DFT results

DFT-r2SCAN predicts that 2-manganese tetraphosphide (P-1) has a volume of 15 Å³ per atom. In the lab, MnP4 (P-1) shows a volume of 14.61 Å³/atom (diffraction).
DFT-r2SCAN gives monoclinic boron carbide (B$_{4}$C) (Cm) (remark: in the model cell's axes, which needn't be the real crystal's) an elastic constant C11 of 523 GPa, an elastic constant C12 of 95.5 GPa, an elastic constant C13 of 91.3 GPa and an elastic constant C44 of 217 GPa.
RPBE predicts that β-gallia (C2/m) has a formation energy of -1.7 eV per atom. When it is measured, the formation enthalpy is -1089.1 kJ/mol, or -2.2576 eV/atom (monoclinic, 298 K).
DFT-r2SCAN predicts that YB4 (P4/mbm) has a formation energy of -0.7 eV per atom. Measurements on it find a formation enthalpy of -261.7 kJ/mol (UB4 type, 298 K, reaction calorimetry with Pt).